DFT results

With r2SCAN meta-GGA, we obtain for orthorhombic La3HgO (Imma, #74) a net magnetic moment of 0.0 μB/atom. With optB86b-vdW, we obtain for monoclinic Ag2HgSnTeSe3 (Cm, #8) a net magnetic moment of 0.0 μB/atom. With r²SCAN+rVV10, we obtain for rhombohedral Sc2BiSe (R-3m, #166) a net magnetic moment of 0.0 μB/atom. With OFR2, we obtain for tetragonal Fe8Ga (I4/mmm, #139) a net magnetic moment of 2.0 μB/atom. With r2SCAN meta-GGA, we obtain for monoclinic BaIn2O4 (P21/c, #14) a net magnetic moment of 0.0 μB/atom. Calculations on orthorhombic ordered InAs0.25P0.75 (Amm2, #38) with B3LYP yield a net magnetic moment of 0.0 μB/atom. Calculations on orthorhombic Ti5Ge2Sb2 (Cmce, #64) with r2SCAN meta-GGA yield a net magnetic moment of 0.0 μB/atom. With r²SCAN+U, we obtain for orthorhombic Cr5O12 (Pbcn, #60) a net magnetic moment of 0.0 μB/atom. With r2SCAN meta-GGA, we obtain for monoclinic Sr3Al2Ge4 (C2/m, #12) a net magnetic moment of 0.0 μB/atom. Calculations on Fe13Ir3 (P4/mmm) with r2SCAN meta-GGA yield a net magnetic moment of 2.4 μB/atom. Calculations on KPt2Ge2 (C2/c) with r2SCAN meta-GGA yield a net magnetic moment of 0.0 μB/atom. Calculations on G-phase Ti6Ni7Al16 with r2SCAN meta-GGA yield a net magnetic moment of 0.0 μB/atom. Calculations on CdGa4As4S (R3m) with r2SCAN meta-GGA yield a net magnetic moment of 0.0 μB/atom. Calculations on β-GaO(OH) with HSE06 hybrid DFT yield a net magnetic moment of 0.0 μB/atom. Calculations on C15 HfFe2 with r2SCAN meta-GGA yield a net magnetic moment of 1.2 μB/atom. As measured, it has a saturation moment per atom of 0.973 μB (MgCu2 type). Calculations on melilite-type Sr2CoGe2O7 with r²SCAN+U yield a net magnetic moment of 0.0 μB/atom. In the lab, it shows a saturation moment per atom of 0.285 μB (in a saturating field, in the basal plane, 1.4 K, pulsed-field magnetization). Calculations on orthorhombic VCoSi (Pnma, #62) with r2SCAN meta-GGA yield a net magnetic moment of 0.0 μB/atom. Calculations on NiAs-type MgTe with r²SCAN+rVV10 yield a net magnetic moment of 0.0 μB/atom. With r2SCAN meta-GGA, we obtain for cubic Ho2Pd6Be (Fm-3m, #225) (remark: 4f moments left out) a net magnetic moment of 0.0 μB/atom. With r²SCAN+rVV10, we obtain for trigonal HgSbP (P3m1, #156) a net magnetic moment of 0.0 μB/atom. With r2SCAN meta-GGA, we obtain for tetragonal Sr2CoAl8 (P4/mmm, #123) a net magnetic moment of 0.0 μB/atom. Calculations on monoclinic Fe2O(PO4) (C2/c, #15) with r²SCAN+U yield a net magnetic moment of 0.0 μB/atom. With r2SCAN meta-GGA, we obtain for tetragonal Fe3Ir (P4/mmm, #123) a net magnetic moment of 2.4 μB/atom. Calculations on rhombohedral InSbTe3 (R3m, #160) with r²SCANh yield a net magnetic moment of 0.0 μB/atom.